[GGA-PBEsol] KLiTe (space group Pnma): static permittivity = 9.4
[GGA-PBEsol] aluminum sulfide (space group Cc): energy of formation = -1.06 eV/atom; vs lab value: Al2S3 (P61): formation enthalpy -172.9 kcal/mol (298 K, combustion microbomb calorimetry)
[HSE06 hybrid DFT] Ti3Fe (space group Immm): density of states within about 0.2 eV of the Fermi level = 0.704 states/eV per atom, mean Fermi velocity = 2.771 10⁵ m/s
[BEEF-vdW] KLaTi2O6 (space group Imm2): hole mass (harmonic mean over directions) = 2.632 m_e
[r2SCAN+rVV10] Y2MnFe3Al4C2 (space group Fmmm): calculated band gap = 0.00 eV
[PET-OMAD-S (machine-learned potential)] BaGa2Al4 (space group Cmmm): bulk modulus = 52 GPa
[HSE06 hybrid DFT] InGaBAlP4 (space group Pm), -2.4% uniaxial strain along [001] (remark: without LO-TO splitting): top optical phonon = 663 cm-1
[M06-SX] silver aluminum selenide (space group P-4m2), -1.2% biaxial strain in the (001) plane: calculated band gap = 2.08 eV; vs lab value: unstrained AgAlSe2 (I-42d): band gap 2.55 eV
[GGA-PBEsol] Sn2Pb3Si3 (space group R3m): volume = 27.7 Å³/atom
[GAM] ordered Rb0.5K0.5LiTe (space group P4mm): lowest optical phonon at the zone centre (negative if imaginary) = 57.11 cm⁻¹
[EAM (force field)] AlZr2Au3 (space group P4/mmm): lowest optical phonon at the zone centre (negative if imaginary) = 45.39 cm⁻¹
[r2SCAN+D3(BJ)] ordered ZrPtSe3.5Te0.5 (space group P3m1), +1% uniaxial strain along [1-100]: lowest optical phonon at the zone centre (negative if imaginary) = 19.19 cm⁻¹
[r2SCAN meta-GGA] high-temperature hexagonal barium aluminate, +0.75% uniaxial strain along [1-100]: energy relative to the unstrained cell = 0.294 meV/atom, uniaxial stress, positive in tension = 0.845 GPa
[GGA-PBEsol] FeCo2AlC (space group P4/mmm): net moment = 0.19 μB/atom
[SevenNet-l3i5 (machine-learned potential)] Rb2CaPbO4 (space group P2/m): volume = 17.5 Å³/atom
[HSE06 hybrid DFT] Sn2Cd2ZnTe5 (space group R3m): calculated band gap = 1.04 eV
[GGA-PBEsol] AgGaSe2O8 (space group C2/m): mean electron mass = 0.41 m_e
[BEEF-vdW] BeMgZn2Te4 (space group P-42m): volume = 29.4 Å³/atom
[MACE-MPA-0 (machine-learned potential)] MgLuPt2Al2 (space group P-3m1): volume = 17.7 Å³/atom
[PET-MAD-S 1.6 (machine-learned potential)] LaZr2Ir2 (space group I4/mmm), at 3 GPa: lowest optical phonon at the zone centre (negative if imaginary) = 64.21 cm⁻¹
[r2SCAN+D3(BJ)-ATM] Ba3Lu2S6 (space group I4/mmm): static permittivity = 21.5
[GGA-PBEsol] MnCu2SiS4 (space group Pmn21): energy of formation = -0.52 eV/atom
[DFT-LDA] K4Cu4Se3S (space group Imm2) (remark: doubtful: it includes the strain energy of another functional's geometry): energy of mixing from KCuSe and KCuS in the P63/mmc structure = 4.511 meV/atom
[SevenNet-l3i5 (machine-learned potential)] AuZn2Ge (space group P63/mmc) (remark: doubtful: the cell is unstable against strain in DFT): elastic constant C11 = 80.16 GPa, elastic constant C12 = 105.2 GPa, elastic constant C13 = 77.31 GPa, elastic constant C33 = 107.3 GPa, elastic constant C44 = 0.57 GPa